Simulation summary

1. Co (space group Im-3m): r²SCAN mean atomic volume 11 Å³ per atom [lab value: Co (Fm-3m): volume = 11.17 Å³/atom (diffraction)]
2. BaO$_{6}$SrTiZr (space group Pmm2), (001) in-plane biaxial strain of +4.5%, no out-of-plane cell relaxation: r²SCAN (remark: doubtful) distance from oxygen to the closest atom in its first coordination shell 1.785 Å
3. S$_{4}$SnZr (space group P2/m): PBE+D3(BJ) enthalpy of formation -1.1 eV atom⁻¹
4. Sr2SnNbO6 (space group P4/mmm): SevenNet-l3i5 (machine-learned potential) enthalpy of formation -2.5 eV atom⁻¹
5. h-BN (space group P63/mmc), +3% uniaxial strain along [0001]: GW (G0W0@PBE) calculated bandgap 5.3 eV [lab value: unstrained BN (hexagonal, P63/mmc): band gap = 5.9 eV (direct)]
6. LaMgMoO$_{6}$Tl (space group F$\bar{4}$3m): PBE0@PBE calculated direct gap E$_{g}$,dir 3.301 eV
7. B$_{6}$La (space group Pm$\bar{3}$m), at a pressure of 2 GPa: r²SCAN lattice parameter a 4.137 Å, crystal density 4.778 g cm⁻³, average nearest-neighbor distance 1.851 Å, distance from boron to the closest atom in its first coordination shell 1.653 Å, maximum first-shell bond length around boron 1.757 Å, (V − V$_{0}$)/V$_{0}$ -1.086 % [lab value: B6La (Pm-3m) at ambient pressure: density = 4.7 g/cm³; B6La (cubic hexaboride, Pm-3m) at ambient pressure: a = 4.156 Å]
8. MnSbS3 (space group R-3), -2.4% biaxial strain in the (0001) plane, other dimensions held: HSE calculated direct gap E$_{g}$,dir 1.157 eV, highest spin moment of any atom 3.280 μB
9. 3C-SiC (space group F-43m): PET-OMat-S (machine-learned potential) ΔE (vs. R3m phase) -4.64 meV per atom
10. CdI2-type I$_{2}$Mg (space group P$\bar{3}$m1), (0001) biaxial strain, ε = -0.8%: rVV10 mean atomic volume 34 Å³ per atom [lab value: unstrained I2Mg (P-3m1): volume = 34.18 Å³/atom (150 K, diffraction)]
11. Ge$_{4}$S$_{2}$SeTe (space group Pm): r2SCAN+rVV10 lattice parameter a 4.564 Å, cell parameter along the b axis 3.795 Å, cell length c 10.90 Å, crystal density 4.934 g cm⁻³, average nearest-neighbor distance 2.475 Å, conventional unit-cell parameter β 90.01 °
12. wurtzite CdSe (space group P6$_{3}$mc): GGA-PBEsol hole eff. mass (directional harmonic avg.) 0.158 m_e [lab value: hole mass = 0.6 m_e]
13. AlAsInP (space group R3m), (0001) biaxial strain, ε = -1.5%: GW (G0W0@PBE) calculated bandgap 1.3 eV
14. MoNbS$_{4}$, nanosheet, ΔL/L$_{0}$ = +1.5% along the in-plane direction orthogonal to a shortest lattice vector, other dimensions clamped: r²SCAN work function φ 6.2 eV
15. CaCu5-type Cu$_{5}$Y, (0001) in-plane biaxial strain of -1.5%, no out-of-plane cell relaxation: r²SCAN average nearest-neighbor distance 2.530 Å, distance from yttrium to the closest atom in its first coordination shell 2.848 Å, maximum first-shell bond length around yttrium 3.185 Å
16. MoNbS$_{8}$Ti$_{2}$ (space group C2/m), (100) biaxial strain, ε = -0.5%: GGA-PBEsol maximum first-shell bond length around niobium 2.445 Å, strain along the (100) plane normal 0.419 %
17. GeSiSn$_{2}$ (space group P$\bar{4}$m2), (001) biaxial strain, ε = -1.5%: GFN1-xTB (tight binding) (remark: without LO-TO splitting) ω$_{max}$(Γ) 341 cm^-1
18. Al$_{4}$GaN$_{6}$Y (space group Cm), lattice fixed to that of ScGaAl$_{4}$N$_{6}$: revPBE electron effective mass 0.30 m_e
19. ReB2-type B$_{2}$Ru: r²SCAN enthalpy of formation -0.3 eV atom⁻¹
20. Cl$_{2}$CuF$_{2}$Y (space group P4mm): PBE+D3(BJ) (remark: doubtful) hole eff. mass (directional harmonic avg.) 1.061 m_e
21. Al$_{2}$AsIn$_{2}$N$_{3}$ (space group Cm): PET-OMAD-S (machine-learned potential) mean atomic volume 15 Å³ per atom
22. Al1 Ga1 In2 O6 (space group P-6m2): GW (G0W0@PBE) calculated bandgap 3.5 eV
23. CuAu-ordered InGaSb2 (space group P-4m2): DFT-LDA mean atomic volume 31 Å³ per atom
24. antifluorite Mg$_{2}$Pb: vdW-DF2 (remark: without LO-TO splitting) ω$_{max}$(Γ) 195 cm^-1